Simulation summary

Within DD-r2SCANH with spin-orbit coupling, Cs2TiSb2S6 (P-3) is found to have a calculated band gap of 1.97 eV.

Within DFT (r2SCAN), YMnPt (P4/nmm) is found to have a ΔEf of -0.89 eV atom⁻¹.

Within r2SCAN+U, Rb3NiF6 (I4/m) is found to have a volume of 17.6 Å^3/atom.

Within r2SCAN+rVV10, TlB3O6 (C2) is found to have a density of 4.73 g/cm^3, a ΔE vs. competing phases of 50 meV atom⁻¹ and a cohesive energy Ec of 5.95 eV atom⁻¹.

In the lab, AlSb (F-43m) shows a smallest direct gap of 2.22 eV (300 K). Within hybrid DFT (HSE06), AlSb (F-43m) is found to have a calculated minimum vertical gap between the valence and conduction bands of 2.31 eV.

Within DFT (r2SCAN), Mn4GeAs (P4mm) is found to have a maximum local magnetic moment of 3.90 μB, a magnetic polarization J of 0.00 T, a Fermi-level spin polarization magnitude of 0.0 % and an energetic preference for ferromagnetism over the lowest-lying alternative ordering of -75 meV per magnetic atom.

Within DFT (r2SCAN), YMoC2 (Pnma) is found to have a volume of 13.0 Å^3/atom.

Within r2SCAN+rVV10, Li5BO4 (Pmmn) is found to have a net magnetization of 0.00 μB per atom.

UPt4In (F-43m) was studied in DFT (PBE), where its calculated band gap equals 0.00 eV.

InNbO3 (R3) was studied in DFT (r2SCAN), where its volume equals 15.0 Å^3/atom.

As measured, IrPSe (pyrite-type derivative) has a density of 10.3 g/cm³ (298 K, ordered, X-ray density). Within HSE06+D3, IrPSe (R3) is found to have a calculated minimum vertical gap between the valence and conduction bands of 3.00 eV, a calculated Eg (with SOC) of 2.06 eV, a density of 10.62 g/cm^3 and a ΔE vs. competing phases of -179 meV atom⁻¹.

KSbF6 (Cmcm) was studied in DFT (PBE), where its volume equals 27.5 Å^3/atom.

Within DFT (r2SCAN), RePtAl3 (P3m1) is found to have a net magnetization of 0.00 μB per atom.

Within r2SCAN+rVV10, BePtTe3 (R-3) is found to have a ΔEf of -0.26 eV atom⁻¹.

Within r2SCAN+rVV10, CsTlTe2 (I-4m2) is found to have a shear modulus G of 11 GPa and a tensile modulus of 29 GPa.

strontium lithium hydride (P-3m1) was studied in DFT (r2SCAN), where its high-frequency dielectric constant ε∞ (r2SCAN) equals 4.28.

Within DFT (r2SCAN), KAl2Ge2 (Pnma) is found to have a volume of 23.6 Å^3/atom.

Within hybrid DFT (HSE06), KMn2NS (I4mm) is found to have a calculated band gap of 1.70 eV.

LaCo4B (P6/mmm) (double counting: fixed, kelvin: 600) was studied in PBEsol+DMFT at 600 K with a fixed double counting, paramagnetic, where its PM-state E_gap (DMFT) equals 0.0 eV, its DFT+DMFT mass enhancement factor equals 2.3, its DMFT electronic specific heat coefficient per formula unit equals 83.8 mJ/(mol K²), its largest dynamically screened local magnetic moment along a single axis in the paramagnetic phase (DMFT) equals 1.2 μB and its largest DMFT instantaneous on-site magnetic moment (z component) equals 1.72 μB.

EuAuGa3 (I4mm) was studied in DFT (r2SCAN), where its density equals 9.09 g/cm^3, its ΔE vs. competing phases equals -23 meV atom⁻¹, its cohesive energy Ec equals 3.44 eV atom⁻¹ and its total DOS at the Fermi energy equals 0.46 per eV per atom.

BaCa2Tl (I-4) was studied in r2SCAN+rVV10, where its volume equals 39.5 Å^3/atom.

ZrNiGa (P-62m) was studied in DFT (r2SCAN), where its ΔEf equals -0.69 eV atom⁻¹.

Cs2HfTe3 (C2/m) was studied in DFT (PBE), where its calculated minimum vertical gap between the valence and conduction bands equals 1.10 eV.

In the lab, LiSi2N3 (Cmc21) shows an optical gap of 6.4 eV (the energy of exciton creation, at an unstated temperature, by diffuse reflectance). Within evGW0, LiSi2N3 (Cmc2_1) is found to have a calculated band gap of 7.63 eV.

ZrOTe (P4/nmm) was studied in PET-OMat, harmonic (on a structure that the potential relaxed and DFT didn't), where its lowest Γ-point optical phonon frequency from a machine-learned potential (negative if imaginary) equals 69 cm⁻¹, its highest Γ-point phonon frequency without LO-TO splitting (machine-learning potential) equals 515 cm⁻¹, its MLIP-predicted frequency of the softest cell-doubling mode (negative for an unstable mode) equals 21 cm⁻¹, its MLIP minimum phonon frequency ω_min (negative if imaginary, otherwise 0) equals 0 cm⁻¹, its upper limit of the phonon spectrum predicted by an ML potential equals 555 cm⁻¹ and its ⟨ωph⟩ (ML potential) equals 225 cm⁻¹.

Within hybrid DFT (HSE06), RbPO3 (P21/c) is found to have a calculated minimum vertical gap between the valence and conduction bands of 7.15 eV.

Cr2Ta4O13 (C2/m) was studied in DFT (PBE), where its ΔEf equals -2.57 eV atom⁻¹.

cobalt tetrafluoride (Fdd2) was studied in r2SCAN+U, where its maximum local magnetic moment equals 2.28 μB, its magnetic polarization J equals 0.00 T and its energetic preference for ferromagnetism over the lowest-lying alternative ordering equals -6.3 meV per magnetic atom.

Within DFT (r2SCAN), manganese orthosilicate (I-42m) is found to have a calculated band gap of 2.11 eV.

Pd4O3Cl2 (I-4m2) was studied in r2SCAN+rVV10, where its calculated band gap equals 0.00 eV.

Within DFT (r2SCAN), SrMgC4 (P4_2/nnm) is found to have a high-frequency dielectric constant ε∞ (r2SCAN) of 2.79.

CaCdHf2O6 (Pmn2_1) was studied in DFT (r2SCAN), where its high-frequency dielectric constant ε∞ (r2SCAN) equals 4.39.